Calculated properties

At the DFT (r2SCAN) level, AgTaS2 [P63mc] shows a theoretical VBM–CBM gap of 0.0 eV.
According to DFT (r2SCAN), Ba5Ge3 [I4/mcm] has a formation energy of -0.6 eV/atom.
According to DFT (r2SCAN), antiperovskite Fe3RhN has a site magnetic moment (max.) of 2.74 μB, a saturation magnetization of 1.98 T, an absolute DOS spin polarization at EF of 78 % and an energy of the lowest non-ferromagnetic order relative to the ferromagnetic state of 87 meV per magnetic atom. Experiment gives Fe3RhN (Pm-3m) a saturation moment per atom of 1.66 μB (powder, saturation magnetisation).
At the r2SCAN+rVV10 level, AuInS2 [R-3m] shows a calculated density of 6.67 g/cm^3 and a cohesion energy of 3.66 eV/atom.
At the r2SCAN+rVV10 level, CsIrO4 [Ima2] shows a total magnetic moment per atom of 0.0 μB per atom.
At the hybrid DFT (HSE06) level, NaZnAlAs2 [P3m1] shows a theoretical Eg^dir of 1.37 eV.
According to DFT (r2SCAN), LaAgSb2 [P4/nmm] has an incompressibility of 64 GPa. In the lab, it shows a bulk modulus of 67.5 GPa (tetragonal ZrCuSiAs-type, powder, 300 K, synchrotron XRD under pressure).
According to DFT (r2SCAN), RbK2AuSi4 [Pmmn] has an ε_inf of 8.25.
At the DFT (r2SCAN) level, SrRhO3 [Imma] (remark: the crystal is unstable) shows a reaction energy for O2 evolution of 0.72 eV per molecule.
At the r2SCAN+rVV10 level, Sr3Bi2Te3 [Pmn2_1] shows a formation energy of -1.5 eV/atom.
According to DFT (r2SCAN), BaAu2F8 [P-1] has a formation energy of -2.1 eV/atom.
At the r2SCAN+U+rVV10 level, Cu2CoBr4 [I-42m] shows a current spin polarization P (maximized over direction) of 0.0 %, a maximum altermagnetic spin splitting of 0.00 eV and an average AM spin splitting of 0.000 eV.
According to r2SCAN+rVV10, Na3La2Sb3 [R-3m] has a calculated density of 5.00 g/cm^3, an energy relative to competing phases of 48 meV per atom and a cohesion energy of 3.52 eV/atom.
According to DD-r2SCANH with spin-orbit coupling, Rb2HfOF4 [Pnma] has a theoretical VBM–CBM gap of 9.4 eV.
According to DFT-PBE, ScNi2Sn [P63/mmc] has a total magnetic moment per atom of 0.0 μB per atom.
According to DFT (r2SCAN), BaCoO3 [R-3m] has a site magnetic moment (max.) of 2.83 μB, a saturation magnetization of 0.37 T, an absolute DOS spin polarization at EF of 100 % and an energy of the lowest non-ferromagnetic order relative to the ferromagnetic state of 10 meV per magnetic atom. In experiments on BaCoO3 (hexagonal, chains of face-sharing CoO6 octahedra, P63/mmc), the ordered moment is 0.53 μB (for Co, neutron powder diffraction).
According to DFT-PBE, Ba3MgS4 [I-43m] has a volume of 27 A^3/atom.
According to DFT-PBEsol, Mo2O5 [Cmmm] has a total magnetic moment per atom of 0.0 μB per atom.
According to DFT-PBE, CaMg2Bi2 [P-3m1] has a volume of 31 A^3/atom. When CaMg2Bi2 (P-3m1) is measured, the volume is 29.76 Å³/atom (diffraction).
According to G₀W₀@r2SCAN, Ba5SrO2(CO4)2 [C2] has a minimum direct gap from r²SCAN-based G₀W₀ of 6.12 eV and an Eg,dir − Eg (G0W0 on r2SCAN) of 0.00 eV.
At the DFT (r2SCAN) level, Zn2P2Se6 [R-3] shows a volume of 24 A^3/atom.
According to r2SCAN+U, Hg2FeWO6 [Imm2] has a site magnetic moment (max.) of 3.89 μB, a saturation magnetization of 0.00 T and an energy of the lowest non-ferromagnetic order relative to the ferromagnetic state of -33 meV per magnetic atom.
According to r2SCAN+rVV10, Tl4TaS4I [P6_3] has a total magnetic moment per atom of 0.0 μB per atom.
At the HSE06+D3 level, CaAgBi [P63mc] shows a volume of 25 A^3/atom.